Calculations on CdZnSSe [R3m] with r²SCAN yield an enthalpy of formation of -0.83 eV per atom.

Calculations on Mg2Si2PSb3 [C2] with HSE yield an atomic volume of 27.4 Å^3/atom.

With PET-OMat-S (machine-learned potential), we obtain for Ba4Pt2ZnCuSb4 [Imm2] (-1% uniaxial strain along [001]) an atomic volume of 30.7 Å^3/atom.

With MS1, we obtain for VF2Cl2 [P2/c] (at 4.5 GPa) a net magnetic moment μ of 0.20 Bohr magnetons per atom.

With AM05, we obtain for MnInAl [P42/mmc] (remark: not the ground state) an electronic density of states near the Fermi level (within about 0.2 eV) of 0.522 states/eV per atom, a spin polarization P close to the Fermi level of -10.65 % and a maximum spin magnetic moment on a single atom of 1.736 Bohr magnetons.

Calculations on Rh [P63/mmc] with vdW-DF2 yield an atomic volume of 15.3 Å^3/atom. Experiment gives Rh (Fm-3m) a volume of 13.75 Å³/atom (diffraction).

With r²SCAN, we obtain for Be2Cd2SeTe3 [Fmm2] a theoretical density of 5.435 g/cm^3, a nearest-neighbor distance averaged over all atoms of 2.466 Å, a lattice parameter along the a axis of 8.309 Å, a lattice parameter b of 8.383 Å, a cell parameter along the c axis of 12.36 Å and an average distance from the Be site to its 4 nearest neighbors of 2.453 Å.

Calculations on Ag2In2Se3S [C2] with HSE yield an enthalpy of formation of -0.55 eV per atom.

With r²SCAN, we obtain for KNa4CuO2Se [P4/mmm] (+1.5% uniaxial strain along [001]) (remark: without LO-TO splitting) a highest-frequency Γ mode without LO–TO splitting of 644 cm^-1.

With r²SCAN, we obtain for RbKCl2F2 [Cmcm] a static k value of 7.7.

Calculations on NaAgCdSiO4 [I-4] with HSE (remark: without LO-TO splitting) yield a highest-frequency Γ mode without LO–TO splitting of 870 cm^-1.

Calculations on Ti4Pd [I4/mmm] with BLYP yield an electronic density of states near the Fermi level (within about 0.2 eV) of 1.406 states/eV per atom.

With r²SCAN, we obtain for AuIn [P63/mmc] an electronic density of states near the Fermi level (within about 0.2 eV) of 0.402 states/eV per atom, a mean Fermi velocity ⟨vF⟩ of 10.80 10⁵ m/s, a free-carrier plasma energy averaged over all directions of 7.906 eV, an unscreened plasma energy in the basal plane of 8.091 eV, an ωp ∥ c of 7.521 eV and a product of resistivity and electron mean free path, averaged over directions of 9.408 10⁻¹⁶ Ω m².

With r²SCAN, we obtain for Sr2GeSe4 [Ama2] (-2.25% biaxial strain in the (001) plane, other dimensions held) an elastic strain energy of 6.465 meV per atom and a direction-averaged in-plane stress σip (positive for tension) of -1.653 GPa.

Calculations on InSnSb2 [R-3m] with AM05 (remark: without LO-TO splitting) yield a highest-frequency Γ mode without LO–TO splitting of 127 cm^-1.

Calculations on delafossite LaCuO2 with MACE-MPA-0 (machine-learned potential) yield an atomic volume of 18.4 Å^3/atom. Measurements on it find a volume of 18.10 Å³/atom (diffraction).

Calculations on Sc2Mn2Ni3Rh [Fmmm] with SevenNet-0 (machine-learned potential) (remark: doubtful: it relaxed to a cell whose proportions differ from the given one's by over 8%) yield a Voigt–Reuss–Hill shear modulus of 29.56 GPa, a Young's modulus (Voigt–Reuss–Hill average) of 82.21 GPa, a max. Γ phonon freq. (computed cell) of 229.1 cm^-1, a mixing energy relative to ScMnRh2 and ScMnNi2 in the P4/mmm structure of -1.764 meV per atom, a Hill-averaged Poisson ratio of 0.391 and a polycrystalline longitudinal sound velocity of 4.904 km/s.

Calculations on VSnS3Se [P3m1] (on the lattice of VPtS3Se) with rVV10+SOC yield a net magnetic moment μ of 0.17 Bohr magnetons per atom.

With GGA-PBEsol, we obtain for Mg2HgZn2Se5 [I-4m2] (at 2 GPa) (remark: doubtful) a mean clamped-ion dielectric constant of 6.962 and a long-wavelength refractive index n∞ averaged over polarisation directions of 2.639.

Calculations on Sn3SSe3Te2 [P3m1] (on the lattice of Zr3SSe3Te2) with rVV10 yield a computed band gap of 0.00 eV.

With r²SCAN, we obtain for tetragonal WO3 [P4/ncc] (remark: without LO-TO splitting) a highest-frequency Γ mode without LO–TO splitting of 1078 cm^-1.

With DD-r2SCANH, we obtain for MgHgZn2S4 [I-42m] a computed band gap of 3.18 eV.

Calculations on IrPdSi [F-43m] with r²SCAN (remark: without LO-TO splitting) yield a highest-frequency Γ mode without LO–TO splitting of 363 cm^-1.

Calculations on YCuOS [P4/nmm] (at 5 GPa) with GGA-PBEsol yield a computed Eg^dir of 1.772 eV.